Simulation summary

DFT (r2SCAN) predicts that fcc copper has a volume of 11.5 Å³ per atom. In the lab, it shows a volume of 11.49 Å³/atom (180 K, diffraction).
PET-MAD-S 1.6+D3(BJ) (machine-learned potential) predicts that wurtzite zinc sulfide [P6<sub>3</sub>mc] (pressure: 8 GPa) has a volume of 17.7 Å³ per atom. Experimentally, ZnS (P63mc) at ambient pressure has a volume of 19.81 Å³/atom (diffraction).
DFT (LDA) predicts that purple plague (AuAl<sub>2</sub>) [Fm-3m] ((001) in-plane biaxial strain of -1%) has a volume of 17.5 Å³ per atom. In the lab, unstrained AuAl2 (Fm-3m) shows a volume of 18.00 Å³/atom (diffraction).
DFT (PBEsol) predicts that SnTiS<sub>4</sub> [I-4] has a volume of 25.3 Å³ per atom.
PBE+D3(BJ) gives cassiterite (tin dioxide) ((001) in-plane biaxial strain of +4.5%) a volume of 13.1 Å³ per atom. Experiment gives unstrained SnO2 (P42/mnm) a volume of 11.91 Å³/atom (diffraction).
PET-MAD-S 1.6 (machine-learned potential) gives boron nitride [F-43m] (pressure: 12 GPa) a volume of 5.7 Å³ per atom. Experiment gives BN (F-43m) at ambient pressure a volume of 5.91 Å³/atom (diffraction).
DFT (PBEsol) predicts that AuCu3-type In<sub>3</sub>Y [Pm-3m] (pressure: 4 GPa) has a volume of 22.5 Å³ per atom. When In3Y (Pm-3m) at ambient pressure is measured, the volume is 24.33 Å³/atom (diffraction).
DFT (PBE) predicts that 3C-silicon carbide (pressure: 2 GPa) has a volume of 10.4 Å³ per atom. When SiC (F-43m) at ambient pressure is measured, the volume is 10.35 Å³/atom (diffraction).